* B1 sodium iodide, under 0.5 GPa: PBE+D3(BJ) volume 31.9 Å³/atom [measured: NaI (Fm-3m) at ambient pressure: volume 33.90 Å³/atom (diffraction)]
* trigonal Se in P3121, +3% biaxial strain in the (0001) plane, other dimensions held: r2SCAN+D3(BJ) (remark: without LO-TO splitting) highest zone-center phonon 243 cm-1 [measured: unstrained Se (trigonal selenium, P3121): highest zone-centre phonon 237 cm⁻¹ (single crystal, A1, Raman)]
* Cs4K2Fe2O5 in P42/mnm: r2SCAN largest spin moment on one atom 3.510 μB
* WMo4C5 in Amm2, +1.6% (001) biaxial strain: BLYP density of states within about 0.2 eV of the Fermi level 0.208 states/eV per atom